DFT results

Q: What does PBE give for β-lithium gallate?
A: The atomic volume is 11.1 Å^3/atom.
Experiment gives it a volume of 10.75 Å³/atom (diffraction).

Task: estimate the PBEsol result for rocksalt aluminum arsenide (+1.5% biaxial strain in the (001) plane).
Answer: theoretical density 4.565 g cm⁻³, mean nearest-neighbor separation 2.609 Å, shortest bond length from As to its first coordination sphere 2.609 Å, distance from As to its farthest first-shell neighbor 2.665 Å and out-of-plane strain ε_⊥ for the (001) orientation -0.613 %
In experiments on unstrained AlAs (phase not stated), the density is 3760 kg/m³ (4 K).

Task: estimate the PBE+U result for strontium samarium iron oxide (Sr2SmFe3O8) (space group P4/mmm, No. 123).
Answer: atomic volume 13.1 Å^3/atom

Task: estimate the LDA result for SnF2Br2 (space group Cmmm, No. 65) (+2.4% biaxial strain in the (010) plane, other dimensions held).
Answer: average electron effective mass 0.42 m_0

Task: estimate the PBEsol+D3 result for a sheet of Bi2Se3.
Answer: electron affinity χ 5.02 eV

Q: What does PBEsol give for intermetallic Sr5In4Al (space group P4/mmm, No. 123)?
A: The calculated energy band gap is 0.00 eV.

Q: What does PBE give for magnesium gallate (space group R3m, No. 160)?
A: The Hill shear modulus is 78.09 GPa, the polycrystalline Young's modulus (Hill) is 201.8 GPa, the relative energy E_rel (reference: Imma structure) is 20.49 meV/atom, the Poisson's ratio ν_H in the Hill approximation is 0.292 and the polycrystalline longitudinal elastic wave velocity v_l is 7.247 km/s.

Q: What does PBEsol give for CoNi2Cu2 (space group R-3m) (-1.5% biaxial strain in the (0001) plane, other dimensions held)?
A: The mean nearest-neighbor separation is 2.428 Å, the shortest bond length from Cu to its first coordination sphere is 2.434 Å and the distance from Cu to its farthest first-shell neighbor is 2.515 Å.

Q: What does PBEsol give for LaLiH2F2 (space group R3m, No. 160) (at 8 GPa)?
A: The atomic volume is 10.6 Å^3/atom.

Task: estimate the HSE06 result for cubic scandium nitride.
Answer: calculated energy band gap 0.91 eV
As measured, it has a band gap of 0.9 eV.

Task: estimate the r2SCAN result for zirconium niobium tungsten carbide (ZrNbWC3) (space group P3m1, No. 156).
Answer: theoretical density 9.764 g cm⁻³, mean nearest-neighbor separation 2.235 Å, lattice constant a 3.191 Å, cell parameter along the c axis 7.794 Å and average distance from the Zr site to its 6 nearest neighbors 2.315 Å

Q: What does PET-OMAD-S (machine-learned potential) give for tantalum niobium phosphide (TaNb2P3) (space group I4/mmm, No. 139)?
A: The bulk modulus B is 173 GPa.

Q: What does r2SCAN give for titanium bismuth aluminum oxide (Ti2BiAlO6) (space group P4/mmm, No. 123) (at 5 GPa)?
A: The calculated energy band gap is 0.00 eV.

Task: estimate the r2SCAN result for YHF (space group F-43m).
Answer: lowest zone-center optical phonon frequency (negative if imaginary) 300.1 cm⁻¹

Q: What does HSE06@PBE give for an ultrathin sheet of AlBP2?
A: The IP is 5.63 eV.

Q: What does r2SCAN+D3(BJ) give for Sn2GeSiO8 (space group P2/m) (+1.5% biaxial strain in the (001) plane)?
A: The m_h* (harmonic average over directions) is 1.581 m_0.

Task: estimate the PBEsol result for germanium diselenide (space group I-42d, No. 122) (+3% uniaxial strain along [001]) (remark: without LO-TO splitting).
Answer: highest-frequency Γ mode without LO–TO splitting 280 cm⁻¹

Task: estimate the PBE result for barium monogermanide (space group Cmcm, No. 63).
Answer: electronic density of states near the Fermi level (within about 0.2 eV) 0.337 states/eV per atom and mean magnitude of the group velocity on the Fermi surface 3.610 10⁵ m/s

Task: estimate the r2SCAN+D4 result for Ga2SeS (space group P63mc, No. 186) (-1.5% biaxial strain in the (0001) plane).
Answer: average electron effective mass 0.51 m_0

Task: estimate the PBEsol result for an ultrathin sheet of indium monotelluride (on the lattice of InSe).
Answer: mean nearest-neighbor separation 2.775 Å, thickness t measured between outermost atomic centres 3.901 Å and average distance from the Te site to its 3 nearest neighbors 2.837 Å

Task: estimate the r2SCAN result for lanthanum niobate (space group I41/a, No. 88) (+1% biaxial strain in the (001) plane).
Answer: calculated energy band gap 4.63 eV
Experimentally, unstrained LaNbO4 (monoclinic fergusonite, C2/c) has a band gap of 4.35 eV (powder, UV-vis diffuse reflectance).

Task: estimate the rVV10 result for sodium oxide (space group Pn-3m, No. 224).
Answer: atomic volume 21.2 Å^3/atom
Experimentally, Na2O (Fm-3m) has a volume of 14.25 Å³/atom (diffraction).

Task: estimate the MS2 result for Al2PSb (space group P3m1) (remark: doubtful: it includes the strain energy of another functional's geometry).
Answer: enthalpy of formation -0.40 eV per atom

Q: What does HSE06 give for Si3GeO8 (space group Pmm2, No. 25)?
A: The calculated minimum vertical band gap is 5.575 eV.